Simulation summary

Q: What does PET-OMat-S (machine-learned potential) give for Sr2AuAs in Fm-3m (on the lattice of Ba2AuAs) (remark: without LO-TO splitting)?
A: The highest phonon wavenumber at q = 0 (without LO–TO splitting) is 97 cm⁻¹.

Task: estimate the PBEsol0 result for orthorhombic Hg1 S1 in Pmmn (with the lattice vectors of HgSe).
Answer: calculated smallest direct gap 1.425 eV
Experimentally, unstrained Hg1 S1 (cinnabar (alpha), P3121) has a band gap of 2.1 eV (direct).

Task: estimate the HSEsol+SOC result for cubic Te1 W3 in Pm3̄n (with the lattice vectors of Nb₃Te).
Answer: electronic DOS in a window of about ±0.2 eV centered on the Fermi energy 0.573 states/eV per atom

Task: estimate the LDA result for Rb2NaP in P63/mmc.
Answer: electron effective mass 0.13 m_e

Task: estimate the MACE-MPA-0+D3(BJ) (machine-learned potential) result for trigonal Na1 O9 Rb2 Ta3 in P3̄m1.
Answer: ΔH_f -2.80 eV/atom

Task: estimate the PBEsol result for cubic Ag3 Pt1 in Pm3̄m ((111) plane strained biaxially by +1%).
Answer: frequency of the lowest Γ-point optical mode (negative values denote imaginary frequencies) 113.6 cm⁻¹

Task: estimate the PBEsol result for orthorhombic Cr1 Mo2 Os6 Si3 in Immm.
Answer: electronic DOS in a window of about ±0.4 eV centered on the Fermi energy 0.880 states/eV per atom, Hill shear modulus 76.07 GPa, E_Hill 211.1 GPa, Poisson's ratio (Voigt–Reuss–Hill average) 0.387, longitudinal wave velocity of the polycrystalline aggregate 5.249 km s⁻¹ and S-wave velocity of the polycrystalline material 2.250 km s⁻¹

Q: What does PBEsol give for Pb2SSe in I41/amd (at 1 GPa)?
A: The V/N is 26.6 Å3/atom.

Task: estimate the r2SCAN result for orthorhombic Cu2 Mg1 S4 Si1 in Pmn2₁ ((010) plane strained biaxially by -1.2%).
Answer: calculated energy gap 2.30 eV
Experimentally, unstrained Cu2 Mg1 S4 Si1 (Pmn21) has a band gap of 3.2 eV (powder, UV/Vis/NIR diffuse reflectance).

Q: What does r2SCAN give for trigonal Ga1 In2 Se1 Te2 in P3̄m1 (remark: doubtful)?
A: The electronic DOS in a window of about ±0.2 eV centered on the Fermi energy is 0.401 states/eV per atom.

Task: estimate the PET-MAD-S 1.6 (machine-learned potential) result for tetragonal Ca1 Ga6 in P4/mmm.
Answer: V/N 19.9 Å3/atom

Task: estimate the PBEsol result for tetragonal Mg3 Sc4 Zr1 in P4/mmm.
Answer: elastic constant C33 64.51 GPa, elastic constant C44 54.17 GPa, Poisson's ratio (Voigt–Reuss–Hill average) 0.274, longitudinal wave velocity of the polycrystalline aggregate 5.469 km s⁻¹, S-wave velocity of the polycrystalline material 3.051 km s⁻¹ and elastic Debye temperature θ_D 356.5 K

Q: What does PBEsol give for tetragonal Pt1 Rh1 Sc1 Sn1 in I4̄m2?
A: The bulk elastic modulus is 172 GPa.

Task: estimate the AM05 result for cubic perovskite BaNbO₃.
Answer: V/N 13.7 Å3/atom
As measured, it has a volume of 13.18 Å³/atom (diffraction).

Task: estimate the PET-OMat-S (machine-learned potential) result for NbMoIr2Al4 in P-4m2.
Answer: ΔH_f -0.41 eV/atom

Q: What does r2SCAN give for monoclinic Hf2 N2 Se1 in C2/m?
A: The V/N is 15.0 Å3/atom.

Q: What does r2SCAN give for cubic Al1 Cu1 Ti1 Zn1 in F4̄3m (with the lattice vectors of TiPdZnAl)?
A: The bulk resistivity at room temperature is 27.1 μΩ cm.

Q: What does WC give for monoclinic Al1 Ga1 In4 N6 in Pm?
A: The calculated energy gap is 0.21 eV.

Q: What does HSE12s give for LaAuGa6 in P4/mmm (at 5 GPa)?
A: The frequency of the lowest Γ-point optical mode (negative values denote imaginary frequencies) is 46.42 cm⁻¹.

Task: estimate the LDA result for orthorhombic Cr1 Fe6 Mo2 Si3 in Immm.
Answer: magnetic moment per atom 0.45 Bohr magnetons per atom

Q: What does PBEsol give for orthorhombic Ag1 Ca1 La1 Mg1 in Imm2?
A: The V/N is 27.3 Å3/atom.

Task: estimate the r2SCAN+D3(BJ)+SOC result for tetragonal Al1 Cu2 Sc1 Se4 in I4̄2m ((001) plane strained biaxially by +1%).
Answer: calculated energy gap 1.38 eV

Task: estimate the LDA result for trigonal In1 N2 Sc1 in P3m1 (remark: doubtful).
Answer: reciprocal of the direction-averaged inverse hole effective mass 0.633 m_e

Task: estimate the r2SCAN0 result for tetragonal Pb4 S3 Se1 in P4/mmm.
Answer: calculated energy gap 1.54 eV